formula  symmetry  system  method  remark  result  observed
SrCaNCl  R3m  +1.2% biaxial strain in the (0001) plane  r2SCAN  -  computed smallest direct gap 2.495 eV  -
Ti2NbCu3  P3m1  -  LDA  -  density of states within about 0.2 eV of the Fermi level 1.028 states/eV per atom  -
aluminum indium gallium oxide AlIn$_2$GaO$_6$  R3  -  vdW-DF  -  volume 11.7 Å³ per atom  -
rhombohedral Fe2BiTiO6  R3  +1.5% biaxial strain in the (0001) plane  PBEsol  -  density of states within about 0.2 eV of the Fermi level 0.774 states/eV per atom; largest spin moment on one atom 3.549 μB; energy relative to the unstrained cell 3.768 meV/atom; mean in-plane stress, positive in tension 3.752 GPa  -
scandium bismuth antimonide Sc$_6$BiSb  P-6m2  -  PBE  -  density 5.386 g/cm³; mean distance to the nearest neighbour 3.167 Å; lattice constant a 6.460 Å; lattice constant c 5.123 Å; mean distance from the Sc site to its 12 nearest neighbours 3.199 Å  -
In3GaAs4  P-43m  +1.6% uniaxial strain along [111]  vdW-DF-cx  -  volume 27.9 Å³ per atom  -
scandium orthotantalate  Cmmm  +0.8% biaxial strain in the (001) plane  PBEsol  -  volume 12.0 Å³ per atom  -
magnetite (triiron tetraoxide)  Fd-3m  -2% uniaxial strain along [001]  PBEsol  -  density of states within about 0.4 eV of the Fermi level 0.500 states/eV per atom; spin polarisation near the Fermi level -63.75 %; largest spin moment on one atom 3.471 μB; energy relative to the unstrained cell 1.691 meV/atom; uniaxial stress, positive in tension -2.595 GPa  unstrained Fe3O4 (Fd-3m): ordered moment 3.82 μB (single crystal, for Fe, 298 K, A (tetrahedral) site, 1.2% Ti, room temperature uncertain)
zinc-blende SiGe  -  +2% uniaxial strain along [111], other dimensions held  PET-OMAD-S (machine-learned potential)  without LO-TO splitting  top optical phonon 397 cm⁻¹  Si0.5Ge0.5 (diamond-type random alloy, Fd-3m): highest zone-centre phonon 490 cm⁻¹ (film, 300 K, Raman scattering)
lead cadmium zinc selenide Pb$_2$Cd$_3$ZnSe$_6$  P4/mmm  at 1.5 GPa  r2SCAN  -  density of states within about 0.4 eV of the Fermi level 0.116 states/eV per atom  -
TiTaN2  P4/mmm  -  PET-OMAD-S (machine-learned potential)  -  volume 9.9 Å³ per atom  -
GeSSe  C2  I212121 order  HSE06+D3(BJ)  -  computed band gap 2.59 eV  -